Task: estimate the r2SCAN result for monoclinic YLiGa (space group C2/m, monoclinic).
Answer: bulk modulus 52 GPa

Task: estimate the r²SCAN+D3(BJ) result for rhombohedral BiAsSe<sub>3</sub> (space group R3m, rhombohedral).
Answer: volume 25.8 Å3/atom

Task: estimate the HSE06 result for BaCuSb (space group P63/mmc) (+1.5% biaxial strain in the (10-10) plane) (remark: doubtful: so small a gap may close between the k-points).
Answer: computed band-gap energy 0.03 eV

Task: estimate the r²SCAN+D3(BJ) result for monoclinic AgNCO (space group P2<sub>1</sub>/m, monoclinic) (pressure: 4.5 GPa).
Answer: longest C bond length in the first coordination shell 1.196 angstrom and change in cell volume -11.46 %

Task: estimate the LDA result for tetragonal Ti<sub>2</sub>TaAl (space group P4/mmm, tetragonal).
Answer: DOS within ~0.2 eV of E<sub>F</sub> 1.081 states/eV per atom and mean Fermi velocity ⟨v<sub>F</sub>⟩ 3.263 10⁵ m/s

Task: estimate the r2SCAN result for orthorhombic Fe<sub>4</sub>Co<sub>3</sub>PtB<sub>4</sub> (space group Amm2, orthorhombic).
Answer: DOS within ~0.4 eV of E<sub>F</sub> 0.511 states/eV per atom, DOS spin polarization near E<sub>F</sub> -50.84 % and highest spin moment of any atom 2.610 μ_B

Q: What does r2SCAN give for monoclinic Na<sub>2</sub>ScMnO<sub>4</sub> (space group P2/m, monoclinic)?
A: The DOS within ~0.2 eV of E<sub>F</sub> is 0.049 states/eV per atom, the DOS spin polarization near E<sub>F</sub> is 100 % and the highest spin moment of any atom is 3.724 μ_B.

Q: What does r2SCAN give for rhombohedral MgTi<sub>3</sub>Fe<sub>4</sub> (space group R-3m, rhombohedral) (remark: doubtful)?
A: The lattice parameter a is 4.306 angstrom, the c lattice constant is 21.24 angstrom, the ρ is 5.717 g/cc and the average nearest-neighbor distance is 2.601 angstrom.

Q: What does PBEsol+DMFT give for Mn2AlGaN (space group P4/mmm) (on the lattice of Mn2RuGaN)?
A: The computed band-gap energy is 0.00 eV.

Task: estimate the PET-MAD-S 1.6 (machine-learned potential) result for tetragonal SrLiSeF (space group P4/nmm, tetragonal).
Answer: Voigt–Reuss–Hill shear modulus 26.28 GPa, VRH-averaged elastic modulus E 66.09 GPa, elastic constant C<sub>11</sub> 101.3 GPa, elastic constant C<sub>12</sub> 16.79 GPa, elastic constant C<sub>13</sub> 33.58 GPa and elastic constant C<sub>33</sub> 51.10 GPa

Task: estimate the PBEsol result for monoclinic CaNbVO<sub>6</sub> (space group Cm, monoclinic) ([010], [100] shear strain component = +4.5%).
Answer: onset energy of strong light absorption (abs. coeff. 10/μm) 2.752 eV, RI at 589 nm 2.624, imaginary refractive index (589 nm) 0.000 and RI at 193 nm 1.885

Task: estimate the PBEsol result for rhombohedral CsInS<sub>2</sub> (space group R-3m, rhombohedral) (keeping the CsScS<sub>2</sub> lattice).
Answer: hole eff. mass (directional harmonic avg.) 0.631 mₑ

Task: estimate the PBEsol result for monoclinic Sr<sub>4</sub>NbSb<sub>3</sub>O<sub>14</sub> (space group Cm, monoclinic) ((001) in-plane biaxial strain of -2%).
Answer: longest O bond length in the first coordination shell 2.112 angstrom and ε<sub>⊥</sub> (normal to the (001) plane) 1.357 %

Q: What does r2SCAN give for BaAg2C2O6 (space group P-3) (remark: doubtful)?
A: The hole eff. mass (directional harmonic avg.) is 3.039 mₑ.

Q: What does PBEsol give for tetragonal Sr<sub>4</sub>ZnCdSi<sub>4</sub>O<sub>2</sub>S<sub>12</sub> (space group P-4, tetragonal) (uniaxially strained by +2% along [100])?
A: The computed band-gap energy is 3.08 eV.

As measured, ZnSe (F-43m) has a volume of 22.76 Å³/atom (diffraction).
Task: estimate the r2SCAN result for rhombohedral zinc selenide (ZnSe) (space group R3m, rhombohedral).
Answer: volume 22.7 Å3/atom